Computed values

AlB3N4 (Imm2, no. 44), at 1.5 GPa | LDA (remark: doubtful) | directionally averaged hole effective mass (harmonic mean) 1.073 m_e
alpha-Sn (Fd-3m) | LDA (remark: without LO-TO splitting) | maximum zone-center phonon frequency (no LO-TO splitting) 189 cm-1 [expt.: Sn (diamond cubic (alpha-Sn), Fd-3m): highest zone-centre phonon = 198 cm⁻¹ (film, 300 K, Raman spectroscopy)]
Li2IrFeO4 (R-3m, no. 166), at 6 GPa | MACE-MPA-0 (machine-learned potential) | average volume per atom 9.4 Å³ per atom
Bi2OTeCl2 (P-4m2, no. 115) | PBEsol | crystallographic density Dx 7.132 g/cm³ | mean nearest-neighbour distance 2.930 Å | a 4.383 Å | c 7.666 Å | average distance from the Te site to its 4 nearest neighbors 2.789 Å
ordered ZrW0.5Mo0.5S4 (Pm, no. 6), +3% biaxial strain in the (001) plane, other dimensions held | PBE+D3(BJ) | density of states within about 0.4 eV of the Fermi energy 0.579 states/eV per atom | strain-induced change in total energy 22.06 meV atom⁻¹ | half-trace of the in-plane stress tensor (compression negative) 6.013 GPa
ordered GeS0.75Se1.25 (C2, no. 5), -1% biaxial strain in the (001) plane | LDA | average volume per atom 23.8 Å³ per atom
Pt2Si (P-62m) | LDA (remark: doubtful: it includes the strain energy of another functional's geometry) | enthalpy of formation -0.66 eV/atom [expt.: Pt2Si (I4/mmm): formation enthalpy = -213 kJ/mol (298 K)]
WGe2 (I4/mmm, no. 139) | LDA (VWN) | theoretical energy gap 0.00 eV
Sc2RuBiO6 (R3, no. 146) | SevenNet-0 (machine-learned potential) | c44 45.58 GPa | Poisson's ratio (Hill) 0.368 | speed of sound (longitudinal, polycrystalline) 5.292 km/s | vt (polycrystal) 2.414 km/s | θD^el 347.1 K
ordered Hf0.25Zr0.75O2 (Amm2, no. 38), -1.5% biaxial strain in the (010) plane | PBEsol | theoretical min. direct gap 4.067 eV
ordered In0.5Al0.5N (P3m1, no. 156) | WC | theoretical energy gap 0.83 eV [expt.: In0.5Al0.5N (alloy, wurtzite, P63mc): optical gap = 2.56 eV (film, sputtered on sapphire, degenerate n-type 10^20-10^21 cm-3, Burstein-Moss shifted)]
BiSn (Fm-3m, no. 225), +2% uniaxial strain along [110] | PBE | strain-induced change in total energy 0.903 meV atom⁻¹ | tension-positive uniaxial stress 0.510 GPa
ScHfFe4 (F-43m, no. 216), -3% biaxial strain in the (110) plane | PBEsol | crystallographic density Dx 9.538 g/cm³ | mean nearest-neighbour distance 2.494 Å | d_min(Sc–first shell) 2.746 Å | d_max from Sc to its first coordination shell 2.979 Å | out-of-plane strain ε⊥ for the (110) orientation 2.580 %
MoP (P-6m2, no. 187) | SevenNet-0 (machine-learned potential) (remark: without LO-TO splitting) | maximum zone-center phonon frequency (no LO-TO splitting) 328 cm-1 [expt.: highest zone-centre phonon = 409 cm⁻¹ (single crystal, Raman at room temperature)]
Mo3FeN4 (P2/m, no. 10), +1.5% uniaxial strain along [010] | PBE | density of states within about 0.2 eV of the Fermi energy 0.591 states/eV per atom | spin polarization near the Fermi level 1.69 % | largest atomic spin magnetic moment 2.563 μB | strain-induced change in total energy 2.639 meV atom⁻¹ | tension-positive uniaxial stress 5.733 GPa
ordered Mg0.25Cd0.5Zn0.25Se (Amm2, no. 38), -1.2% uniaxial strain along [100] | PET-OMAD-S+D3(BJ) (machine-learned potential) | average volume per atom 25.2 Å³ per atom
MgBiSbSe4 (C2/m, no. 12) | PBE | d_min(Se–first shell) 2.640 Å | d_max from Se to its first coordination shell 3.161 Å
ordered Sn0.5Ge0.5Sb2S4 (Cm, no. 8) | PET-OMAD-S (machine-learned potential) | average volume per atom 24.3 Å³ per atom
W2IrAg (Pmm2, no. 25), at 12 GPa | optB86b-vdW | density of states within about 0.2 eV of the Fermi energy 0.630 states/eV per atom | average band velocity magnitude at EF 4.088 10⁵ m/s
MoVS4 (P-6m2, no. 187), +0.5% biaxial strain in the (0001) plane | PBE+D3(BJ) | density of states within about 0.2 eV of the Fermi energy 0.298 states/eV per atom | spin polarization near the Fermi level -41.63 % | largest atomic spin magnetic moment 0.695 μB
CrSi2 (P6_422, no. 181), -0.75% biaxial strain in the (0001) plane | SevenNet-0 (machine-learned potential) | average volume per atom 11.8 Å³ per atom [expt.: unstrained CrSi2 (P6422): volume = 12.02 Å³/atom (diffraction)]
MoMn5Ir2 (Amm2), +1.6% biaxial strain in the (010) plane | PBEsol | average volume per atom 12.3 Å³ per atom
ordered Cd0.25Mg0.5Zn0.25S0.75Se0.25 (Cm, no. 8), -1.2% biaxial strain in the (001) plane | r²SCAN | directionally averaged hole effective mass (harmonic mean) 0.543 m_e | strain-induced change in total energy 1.318 meV atom⁻¹ | half-trace of the in-plane stress tensor (compression negative) -0.732 GPa
4H-Ge (P6_3/mmc, no. 194), +3.38% shear strain between [1-100] and [0001] | LDA | softest optical mode frequency at q = 0 (negative if unstable) 49.86 cm-1
RuCo2Ni2Si10 (R-3m, no. 166), +1% biaxial strain in the (0001) plane | PBE | average volume per atom 13.6 Å³ per atom
CdTiPAs (R3m, no. 160), -1% biaxial strain in the (0001) plane | PBEsol (remark: without LO-TO splitting) | maximum zone-center phonon frequency (no LO-TO splitting) 433 cm-1
MgPbO3 (R-3), at 5 GPa | PW91 | theoretical min. direct gap 1.453 eV
In2SeS (P63mc) | HSE06 | theoretical min. direct gap 1.396 eV
MgSiNSb (P3m1), +2% uniaxial strain along [0001], other dimensions held | PBEsol (remark: without LO-TO splitting) | maximum zone-center phonon frequency (no LO-TO splitting) 849 cm-1
CaPd2As2 (I4/mmm, no. 139), -4.5% biaxial strain in the (001) plane, other dimensions held | r²SCAN | density of states within about 0.2 eV of the Fermi energy 0.365 states/eV per atom | strain-induced change in total energy 56.78 meV atom⁻¹ | half-trace of the in-plane stress tensor (compression negative) -11.79 GPa
3R-MoS2 (R3m, no. 160), +2.25% shear strain between [0001] and [11-20] | GLLB-SC | directionally averaged hole effective mass (harmonic mean) 0.693 m_e [expt.: unstrained MoS2 (2H, P63/mmc): hole mass = 0.8 m_e (in the basal plane, 20 K, ARPES)]
Sr2BiTaO6 (Pmm2), on the lattice of Ca2BiTaO6 | rVV10 | electron effective mass 2.53 m_e